crystal & space group & system & functional & remark & result & experimental value \\
\hline
Pb$_{4}$MgS$_{3}$Se$_{2}$ & I4mm & +4.5% shear strain between [100] and [001] & AM05 & doubtful: the cells may differ in a second way, such as a distortion that only some of them made, so their differences needn't come from the stated change & theoretical energy gap 0.7 eV & - \\
rhombohedral BiAlO3 & R3c & - & HSE06 hybrid DFT & - & cell volume per atom 11 Å^3/atom & - \\
Ba2SrZr2TiO9 & P-3m1 & on the lattice of Ba2SrZr2PbO9 & mTASK & doubtful & hole eff. mass (directional harmonic avg.) 1.365 m_0 & - \\
Ba$_{3}$ZnTaNbO$_{9}$ & P3m1 & - & MACE-MPA-0 (machine-learned potential) & without LO-TO splitting & highest optical phonon frequency at Γ 758 cm-1 & - \\
LaCuPb & P6$_{3}$mc & +1.5% biaxial strain in the (10-10) plane & WC & - & electronic DOS in a window of about ±0.2 eV centered on the Fermi energy 0.246 states/eV per atom & - \\
ordered SnSe$_{0.5}$Te$_{0.5}$ & Pmn2$_{1}$ & - & rev-vdW-DF2 & - & cell volume per atom 30 Å^3/atom & - \\
ScMnPt$_{2}$ & P4/mmm & -3.6% biaxial strain in the (001) plane, other dimensions held & WC & - & avg. in-plane stress (+ = tension) -16.36 GPa & - \\
CO$_{2}$ & Pbcn & at 1.5 GPa & HSE06+D3 & - & cell volume per atom 14 Å^3/atom & CO2 (Pa-3) at ambient pressure: volume = 14.82 Å³/atom (150 K, diffraction) \\
SiS$_{2}$ & C2/c & - & HSE06 hybrid DFT & - & electron band mass 0.56 m_0 & - \\
ScAl6GaN8 & P3m1 & - & HSE06 hybrid DFT & - & theoretical energy gap 4.0 eV & - \\
SnO$_{2}$ & P6$_{3}$/mmc & - & LDA+U & - & theoretical direct band gap 1.234 eV & SnO2 (rutile, P42/mnm): band gap = 3.7 eV (0 K) \\
PtSn$_{4}$ & Ccce & -0.5% uniaxial strain along [100] & r2SCAN meta-GGA & - & electronic DOS in a window of about ±0.2 eV centered on the Fermi energy 0.288 states/eV per atom; energy difference ΔE with respect to the unstrained lattice 0.225 meV/atom; applied uniaxial stress (σ > 0 for tension) -0.590 GPa & - \\